First-principles data

MACE-MPA-0 (machine-learned potential) gives Mn3HgSeSTe2 [P3m1] a B_0 of 38 GPa.
LDA gives HfTaNb2N4 [Pmm2] a N(E) within ~0.2 eV of E_F of 0.337 states/eV per atom.
SevenNet-0 (machine-learned potential) gives HfZrRe2Si2 [Pm] an E_f of -0.77 eV/atom.
r2SCAN gives α-Ta5Si3 [I4/mcm] a unit-cell edge length a of 6.530 Å, a cell length c of 11.87 Å, a D_calc of 12.98 g/cc, an average nearest-neighbour interatomic distance of 2.558 Å, a minimum first-shell coordination distance d_min of Si of 2.393 Å and a first-shell Si bond distance (max.) of 2.968 Å. In the lab, it shows a = 6.516, c = 11.873 Å (experimental value quoted from Jiang and Junru 1988) and a density of 13.06 g/cm³ (X-ray).
SevenNet-0 (machine-learned potential) predicts that Al4As3Sb [R3m] (remark: without LO-TO splitting) has a highest phonon wavenumber at q = 0 (without LO–TO splitting) of 328 1/cm.
MACE-MPA-0 (machine-learned potential) predicts that Fe2CoPdNi4 [C2/m] has a B_0 of 195 GPa.
LDA predicts that galena (PbS) (+1.2% uniaxial strain along [111]) has a calculated band gap of 0.28 eV. In experiments on unstrained PbS (Fm-3m), the band gap is 0.4 eV (298 K).
LDA predicts that Cr2SbTe [P-6m2] (-2.4% biaxial strain in the (0001) plane) has a magnetization M of 1.62 Bohr magnetons per atom.
Stillinger-Weber (force field) gives HgZn5S4Se2 [Cm] (+1% biaxial strain in the (001) plane) an elastic strain energy of 1.750 meV atom⁻¹ and a mean biaxial stress (tension positive) of 1.263 GPa.
r2SCAN gives AuCrS2 [P-3m1] (remark: doubtful: it includes the strain energy of another functional's geometry) an E_f of -0.42 eV/atom.
PBE gives Na2VNO6 [R32] (remark: doubtful: it includes the strain energy of another functional's geometry) an E_f of -1.35 eV/atom.
PBEsol gives Cd5ZnS6 [P3m1] (remark: doubtful) an average electronic part of the relative permittivity of 6.252 and a n_∞ (orientational average) of 2.500.
GFN1-xTB (tight binding) predicts that ordered W0.25Mo0.75S2 [P-6m2] (remark: doubtful: it relaxed to a cell whose proportions differ from the given one's by over 8%; without LO-TO splitting) has a highest phonon wavenumber at q = 0 (without LO–TO splitting) of 443 1/cm.
PET-MAD-S 1.6 (machine-learned potential) gives ordered Sb0.5P1.5Al [P3m1] a c11 of 108.7 GPa, a c12 of 46.94 GPa, a c13 of 25.62 GPa, a c33 of 98.25 GPa and a c44 of -32.87 GPa.
PBEsol predicts that PtCo2Ni [P3m1] has an atomic volume of 11.9 Å³ per atom.
PBE gives LaSiGeTaO8 [I-4m2] (+0.75% biaxial strain in the (100) plane) an elastic strain energy of 1.784 meV atom⁻¹ and a mean biaxial stress (tension positive) of 2.962 GPa.
LDA gives ordered In0.5Ga0.5S [P3m1] (on the lattice of InGaSe2) a calculated band gap of 0.44 eV.
AM05 predicts that FeAs [Fm-3m] (remark: not the ground state) has a magnetization M of 1.14 Bohr magnetons per atom.
PET-OMAD-S (machine-learned potential) gives SnHg4SeTe4 [R3m] an E_f of -0.13 eV/atom.
PBEsol gives CsCoCl3 [R-3m] (on the lattice of CsMnCl3) (remark: doubtful) a N(E) within ~0.4 eV of E_F of 0.618 states/eV per atom and a spin polarization P close to the Fermi level of -89.33 %.
AIREBO (force field) predicts that C [R-3m] (started as R-3m (form 1)) (remark: doubtful: it includes the strain energy of another functional's geometry) has a total energy with respect to the P63/mmc structure of 0.24 meV atom⁻¹.
HSE06@PBE gives ordered Ba0.5Sr0.5F2 [P4/nmm] a calculated band gap of 8.84 eV.
PBEsol gives NiAs-type SnCu (-4.5% uniaxial strain along [0001]) an average Poisson strain of 1.087 %.
mBJ gives Cs2AgInCl6 double perovskite [Fm-3m] (+2% uniaxial strain along [111], other dimensions held) an average electron effective mass of 0.40 m0.